InSc2N3 (I4/mmm, No. 139); r2SCAN (remark: doubtful: it includes the strain energy of another functional's geometry); ΔH_f -1.4 eV per atom
Li3PS4 (I-42m, No. 121); GLLB-SC; electron effective mass 1.30 mₑ
PdPt2IrSi4 (Pm, No. 6); SevenNet-0 (machine-learned potential); volume per atom 15 Å³ per atom
ZrNbCN (P4/mmm, No. 123), pressure: 8 GPa; LDA; DOS at the Fermi level 0.342 states/eV per atom; average Fermi velocity 8.039 10⁵ m/s
In8TeSSe6 (R3m); PET-OMat-S+D3(BJ) (machine-learned potential); bulk modulus 27 GPa
CuIr (P4/mmm, No. 123); r2SCAN; near-Fermi-level density of states (DOS, window half-width ≈ 0.2 eV) 1.453 states/eV per atom; average Fermi velocity 3.601 10⁵ m/s
InGe2TaTe8 (Cm, No. 8), ε_[010] = +0.75%, uniaxial; PBE+D3(BJ); volume per atom 28 Å³ per atom
B3 ZnO, [001]–[110] shear strain: +1.8%; GW (G0W0@PBE); calculated E_g 1.8 eV; vs measured: unstrained ZnO (zinc blende, F-43m): band gap = 3.27 eV
Ni6PtCo (Fm-3m, No. 225); PBEsol; volume per atom 11 Å³ per atom
V5B2Si (I4/mcm), +0.8% biaxial strain in the (100) plane; r2SCAN; volume per atom 11 Å³ per atom; vs measured: unstrained V5B2Si (I4/mcm): volume = 11.38 Å³/atom (diffraction)
YDy (Pm-3m, No. 221); LDA (remark: not the ground state); near-Fermi-level density of states (DOS, window half-width ≈ 0.2 eV) 6.168 states/eV per atom; average Fermi velocity 0.799 10⁵ m/s; spin polarization around the Fermi energy -61.60 %; largest on-site spin moment 4.622 Bohr magnetons; relative energy E_rel (reference: P-6m2 structure) 110.1 meV/atom
NiRuZrSi2 (I-4m2, No. 119); revPBE; near-Fermi-level density of states (DOS, window half-width ≈ 0.2 eV) 0.493 states/eV per atom